DFT results

PBE0 run on Sc2PbHfO6 (R-3), at 3 GPa finished: computed bandgap = 5.12 eV
GLLB-SC run on Ge₄SSe₂Te (Pm) finished: computed bandgap = 1.09 eV
HSE06@PBE run on thortveitite-type Cd₂As₂O₇ finished: computed bandgap = 3.51 eV
DFT (LDA) run on PtHfTe₄ (P2/m) finished: computed bandgap = 0.00 eV
DFT-r2SCAN run on cubic BN, at 3 GPa finished: computed bandgap = 4.99 eV; vs experiment: BN (zincblende, F-43m) at ambient pressure: band gap = 6.4 eV (300 K, indirect)
DFT-PBE run on WZrBi₂O₈ (C2), +2.4% biaxial strain in the (010) plane, other dimensions held finished: computed bandgap = 2.27 eV
GFN1-xTB (tight binding) run on 10H-SiC (P3m1), +2.4% uniaxial strain along [1-100] finished: computed bandgap = 2.22 eV; vs experiment: unstrained SiC (P63mc): band gap = 3.33 eV (optical)
DFT-PBE run on TaSbO₅ (Cmcm), at 6 GPa finished: computed bandgap = 2.09 eV
r²SCANh run on SnBaCe₂O₆ (R3), on the lattice of Ce2SnPbO6 finished: computed bandgap = 2.43 eV
GW (G0W0@PBEsol) run on PbSnO3 (P4mm) finished: computed bandgap = 2.10 eV; vs experiment: PbSnO3 (Fd-3m): band gap = 2.8 eV (powder, UV-vis diffuse reflectance)
DFT-PBEsol run on Zn₂SSe (Cm), -1% biaxial strain in the (100) plane finished: computed bandgap = 1.58 eV
MS2 run on L21 AlRu₂Ta finished: computed bandgap = 0.00 eV